First-principles data

1. AlO₆Y₃ (Cm), -1.2% (001) biaxial strain: HSE06@PBE computed band gap 5.6 eV
2. V2WTiO8 (Pm): HSE06 computed band gap 0.0 eV
3. NiPt₃Si₄ (Pmc2₁), -1.5% (001) biaxial strain: r2SCAN+rVV10 computed band gap 0.0 eV
4. AuInO₂ (P3m1): r²SCAN computed band gap 0.0 eV
5. alpha-molybdenum trioxide (Pnma): LDA computed band gap 1.7 eV; vs measured: band gap = 3.2 eV (orthorhombic alpha-MoO3)
6. sodium chloride (NaCl): HSE06 computed band gap 6.6 eV; vs measured: band gap = 8.75 eV
7. GaLu₃O₆ (R3): PBE0 computed band gap 6.4 eV
8. CdMg₂Pb (F4̄3m), with the lattice vectors of Li₂CdPb: PBE computed band gap 0.0 eV
9. C₂SiTi (P3m1), +0.8% (112̄0) biaxial strain: r²SCAN (remark: doubtful: the k-points may have missed a band edge, or a crossing of bands) computed band gap 1.3 eV
10. AgI (Fm-3m): PBEsol computed band gap 0.2 eV; vs measured: AgI (phase not stated): band gap = 2.8 eV (direct)
11. yttrium manganite (YMnO₃) (R3̄c): PBE computed band gap 0.0 eV; vs measured: YMnO3 (P63cm): optical gap = 1.35 eV (powder, absorption edge)
12. GeSi₇Sn₄ (Pm), -3% (001) biaxial strain, out-of-plane dimension fixed: PBEsol computed band gap 0.0 eV
13. CdTe₂Zn (P3m1), -0.8% (0001) biaxial strain: PBE computed band gap 0.6 eV
14. 6H-silicon carbide: r²SCAN computed band gap 2.4 eV; vs measured: band gap = 3.0 eV (6H, 300 K)
15. BiInSTe2, sheet: HSE06@PBE computed band gap 1.1 eV
16. C₈Hf₃Si₅ (P4̄): r²SCAN computed band gap 0.8 eV
17. C₄Ir₄SrY (F222), under an applied pressure of 8 GPa: LDA computed band gap 0.0 eV
18. C₃Ge₅Si₂ (R3m), +1.2% shear deformation between [0001] and [112̄0]: r²SCAN computed band gap 0.0 eV
19. MoNTi (Pmn2₁): PBEsol computed band gap 0.0 eV
20. Ge₅Si₃ (P3m1): PBEsol computed band gap 0.2 eV
21. Ga2SeS (P63mc): HSE06@PBE computed band gap 1.9 eV
22. Ga4AlP2As3 (I-4m2): AM05 computed band gap 1.3 eV
23. tetragonal barium titanate (P4mm), -0.75% (100) biaxial strain: PBEsol computed band gap 1.8 eV; vs measured: unstrained BaTiO3 (P4mm): band gap = 3.1 eV (single crystal)
24. GeN₈Si₃Sn₂ (Pm): HSE06@PBE computed band gap 3.2 eV
25. HfMo₂Si₈Ti (Pm): optB88-vdW computed band gap 0.0 eV
26. AlGa₇N₈ (Cm), uniaxial strain ∥ [010]: -1%: HSE06@PBE computed band gap 3.2 eV
27. Mn3Fe3O8 (R-3m): vdW-DF-cx (remark: not the ground state) computed band gap 0.0 eV
28. Ba₃H₇Re (P6₃/mmc): rVV10 (remark: doubtful: the gap is so narrow that the bands may be crossed or inverted) computed band gap 0.0 eV
29. As₂Ga₃P (Cm), uniaxial strain ∥ [001]: -2.4%: HSE06@PBE computed band gap 1.4 eV
30. Cd₂MgS₃ (Pmn2₁): HSE06@PBE computed band gap 2.5 eV
31. CGeSi₂ (Cm), -1.5% (001) biaxial strain: r²SCAN computed band gap 0.0 eV
32. Ga2B2N3P (P-6m2): LDA computed band gap 0.0 eV